Computed values

compound  symmetry  case  theory  remark  result  experiment
GaFe  Pm-3m  -  PBEsol+SOC  -  calculated bandgap 0.00 eV  -
Al3In2Sc2N7  Cm  -  r2SCAN  -  volume per atom 10.6 Å³ per atom  -
Pt3In  I4/mmm  -  LDA  -  average DOS within approximately ±0.2 eV of the Fermi level 0.858 states/eV per atom; ⟨v_F⟩ 3.433 10⁵ m/s  -
C6H10O3  P3_2  at 2 GPa  HSE06+D3(BJ)  -  volume per atom 7.6 Å³ per atom  C6H10O3 (P32) at ambient pressure: volume 8.81 Å³/atom (180 K, diffraction)
Cu6AgNi  Pmm2  +2% biaxial strain in the (010) plane  SG4  -  calculated bandgap 0.00 eV  -
NbBaSb2  R-3m  -  PET-OMAD-S (machine-learned potential)  -  second-order elastic constant C44 50.49 GPa; Poisson's ratio (Voigt–Reuss–Hill average) 0.331; longitudinal wave velocity of the polycrystalline aggregate 3.620 km s⁻¹; shear sound speed (polycrystalline) 1.820 km s⁻¹; elastic-constant Debye temperature T_D 198.2 K  -
PtSnTiTe6  Cm  -2.4% biaxial strain in the (010) plane  MGGAC  doubtful: the gap is so narrow that the bands may be crossed or inverted  calculated minimum vertical band gap 0.403 eV  -
GaSbO4  C2/m  +1.5% shear strain between [010] and [001]  PET-OMat-S (machine-learned potential)  -  strain energy E_s 0.408 meV atom⁻¹; τ 0.664 GPa  -
B2 iron monoaluminide  -  +1.5% shear strain between [001] and [110]  LDA  -  average DOS within approximately ±0.2 eV of the Fermi level 1.140 states/eV per atom; ⟨v_F⟩ 3.204 10⁵ m/s; spin polarisation near the Fermi level -54.42 %; maximum local spin moment 0.606 μB; strain energy E_s 1.248 meV atom⁻¹; τ 2.394 GPa  unstrained FeAl (Pm-3m): ordered moment 0 μB (for Fe)
silver indium telluride (AgInTe2)  I-42d  -  PET-OMat-S (machine-learned potential)  -  polycrystalline shear modulus in the Voigt-Reuss-Hill approximation 12.33 GPa; Hill Young's modulus E_H 33.15 GPa; second-order elastic constant C11 45.29 GPa; second-order elastic constant C12 31.34 GPa; second-order elastic constant C13 30.68 GPa; second-order elastic constant C33 44.36 GPa  -
AlCl2Br  C2/m  -  TPSSh  -  calculated minimum vertical band gap 5.858 eV  -
NbMo2Ge2Si4  Fmm2  -  HSE06  -  average DOS within approximately ±0.2 eV of the Fermi level 0.265 states/eV per atom  -